Tm-In compound Tm2In (space group P63/mmc) | HISS (remark: doubtful: the cells may be in different spin or electronic states, so their differences needn't come from the stated change) | net magnetic moment: 0.93 μB per atom
ordered BeS0.5Se0.5 (space group I-42d), P = 8 GPa | PBEsol | volume: 14.3 Å³ per atom
VHfS4 (vanadium hafnium sulfide) (space group P-6m2) | HSE06+D3(BJ) | density of states within about 0.2 eV of the Fermi level: 0.080 states/eV per atom | spin polarisation near the Fermi level: 57.06 % | largest spin moment on one atom: 1.180 μB
MoN (molybdenum nitride) (space group P63/mmc) | TPSS | volume: 10.1 Å³ per atom [observed: MoN (P63mc): volume 10.01 Å³/atom (diffraction)]
L10 FeNi, +0.5% (110) biaxial strain | EAM (force field) (remark: without LO-TO splitting) | highest zone-center phonon frequency: 497 cm⁻¹
Mn-Ga compound MnGa4 (space group Im-3m), (111) biaxial strain, ε∥ = +2%, ε⊥ = 0 | MACE-MPA-0 (machine-learned potential) | highest zone-centre vibration of the computed cell: 249.1 cm⁻¹ | energy relative to the unstrained cell: 8.126 meV/atom | mean in-plane stress, positive in tension: 3.474 GPa
V2HfSSe5 (space group P3m1) | PBEsol (remark: doubtful: it includes the strain energy of another functional's geometry) | formation energy: -0.93 eV per atom
K2InBiIBr5 (space group P1) | r2SCAN | lowest optical phonon at the zone centre (negative if imaginary): 32.17 cm⁻¹ | mean electronic relative permittivity: 4.263 | long-wavelength refractive index (mean over directions): 2.065
AgCd2GaTe4 (silver cadmium gallium telluride) (space group I-42m) | r2SCAN (remark: without LO-TO splitting) | highest zone-center phonon frequency: 194 cm⁻¹
Zr-Ti-Ru compound ZrTi2Ru (space group P4/mmm) | TM | density of states within about 0.2 eV of the Fermi level: 0.990 states/eV per atom | mean Fermi velocity: 3.144 10⁵ m/s
CsK2BiF6 (space group R3), at 1.5 GPa | PBEsol | lowest optical phonon at the zone centre (negative if imaginary): 61.60 cm⁻¹ | mean electronic relative permittivity: 2.323 | long-wavelength refractive index (mean over directions): 1.524 | birefringence (extraordinary less ordinary index): -0.023
Al2GaB2As5 (space group R3m) | r2SCAN | hole mass (harmonic mean over directions): 0.225 m_e
ordered Hg0.75Zn0.25Se (space group I-42m) | r2SCAN | lattice constant a: 6.052 Å | lattice constant c: 12.08 Å | density: 7.381 g/cm³ | mean distance to the nearest neighbour: 2.542 Å
Ga2MgSiN4 (space group I-42m), P = 9 GPa | r2SCAN+D3(BJ) | static dielectric constant: 8.4
Al-Cu-Ni compound Al3Cu2Ni (space group Imma) | BEEF-vdW | formation energy: -0.24 eV per atom
Mg3BN3 (space group P4/mmm) | MACE-MPA-0 (machine-learned potential) | bulk modulus: 92 GPa